crystal, space group, system, method, result, expt.
ZnAl2, P-3m1, "Ga substituting for Al, under -3% of biaxial strain in the (0001) plane ({111} on the underlying cubic axes), 25% Ga", GGA-PBE, density of states within about 0.4 eV of the Fermi level 0.358 states/eV per atom, -
GST124 (GeSb₂Te₄), #166, "(101̄1)-oriented surface, 3.8 Å thick film", GGA-PBEsol, work function 4.89 eV, -
WMoS₄, #51, "2D sheet, 3 monolayers", HSE06 hybrid DFT, calculated smallest direct gap 2.138 eV, "bulk Mo0.5W0.5S2 (alloy, 2H, P63/mmc): smallest direct gap = 1.94 eV (80 K, reflectance spectroscopy)"
ZrSn₂S₆, #12, -, HSE06@PBE, calculated smallest direct gap 1.893 eV, -